Calculated properties

At the MS-B86bl level, the (1 0 0) surface plane of CuZrP2 in P4/nmm, tetragonal (thickness t = 7.1 Å) (remark: doubtful: it includes the strain energy of another functional's geometry) shows a γ_surf of 1.3 J m-2.
At the r²SCAN+rVV10 level, the (0 1 0) surface plane of Ti4FeNi in Cmmm, orthorhombic (thickness t = 14.3 Å) (remark: doubtful) shows a WF of 3.9 eV.
According to MS1, the (001) surface of Sc2InN in Cmcm (9.0 Å film) has a mean density of states in a window of roughly ±0.2 eV centred on EF of 0.542 states/eV per atom.
According to r²SCAN+D3(BJ), MgBeSn2As4 in I-4, tetragonal has an E_form of -0.3 eV/atom.
At the PET-OMat-S (machine-learned potential) level, Mg3ZnIn in C2/m, monoclinic (remark: without LO-TO splitting) shows a highest Γ-point phonon frequency of 253 cm⁻¹.
At the vdW-DF-C09 level, Zr3TiS4Se4 in Cm (remark: doubtful: the gap is so narrow that the bands may be inverted) shows an effective mass of electrons of 0.76 m₀.
At the HSE06 level, a neutral Nb vacancy in Zr4Nb2C3N3 in C2/m, monoclinic (36 atoms per supercell) shows a mean density of states in a window of roughly ±0.4 eV centred on EF of 0.161 states/eV per atom.
According to PBEsol+D3(BJ), the (1 0 0) surface plane of Cs2CaCl2I2 in I4/mmm, tetragonal (thickness t = 5.4 Å) has an ionisation energy of 5.4 eV.
According to PBEsol, the (1 0 0) surface plane of Ta4FeCo in I422, tetragonal (thickness t = 9.0 Å) has a mean density of states in a window of roughly ±0.2 eV centred on EF of 1.206 states/eV per atom.
At the HISS level, the (1 0 0) surface plane of BiInSe3 in Pnma, orthorhombic (thickness t = 9.8 Å) shows a calculated bandgap energy of 1.6 eV. As measured, BiInSe3 (alloy, R-3m) has a band gap of 0.85 eV (film, optical).
At the HISS level, the (0 0 1) surface plane of KAuS3 in C2/c, monoclinic (thickness t = 13.8 Å) shows a CBM depth below vacuum of 2.5 eV.
At the HSE06 level, Na substituting for Li in K2LiSb in Cmcm (1 in 8) shows a calculated largest gap near EF of 1.170 eV and a calculated E_LUMO − E_HOMO of 1.170 eV.